r2SCAN+D3(BJ) run on VSnS2Se2 (space group P3m1), +1.6% biaxial strain in the (0001) plane finished: density of states within about 0.2 eV of the Fermi level = 0.350 states/eV per atom, spin polarisation near the Fermi level = 80.21 %, largest spin moment on one atom = 1.443 μB, energy relative to the unstrained cell = 4.447 meV/atom, mean in-plane stress, positive in tension = 1.962 GPa
GW (G0W0@PBE) run on BaF2 (space group Fm-3m, No. 225), on the lattice of SrF2 finished: computed smallest direct gap = 10.69 eV; vs measured: unstrained BaF2 (fluorite, Fm-3m): smallest direct gap = 11.0 eV (single crystal, Γ15-Γ1 interband transition, above exciton peak, reflection spectra)
r2SCAN run on HfSe2, nanosheet finished: electron affinity = 4.90 eV
r2SCAN+D3(BJ) run on In4Se3S (space group P-3m1), P-3m1 order with 17% unlike pairs (remark: doubtful: it includes the strain energy of another functional's geometry) finished: energy relative to the P3m1 order = 0.024 meV/atom
PBE run on LiHfAu2 (space group Fm-3m, No. 225), at 2 GPa finished: density of states within about 0.2 eV of the Fermi level = 0.546 states/eV per atom, mean Fermi velocity = 6.453 10⁵ m/s
HSE06 run on ZrSiO4 (space group P-4m2) finished: computed band gap = 3.80 eV; vs measured: ZrSiO4 (phase not stated): band gap = 6.5 eV (approximate)
PBE run on Hf2Zr3C5 (space group R-3m, No. 166), +0.5% biaxial strain in the (10-10) plane finished: density of states within about 0.2 eV of the Fermi level = 0.150 states/eV per atom, energy relative to the unstrained cell = 0.984 meV/atom, mean in-plane stress, positive in tension = 2.514 GPa
PBEsol run on CrN (space group I4/mmm, No. 139) finished: volume = 8.4 Å³ per atom; vs measured: CrN (Fm-3m): volume = 8.92 Å³/atom (diffraction)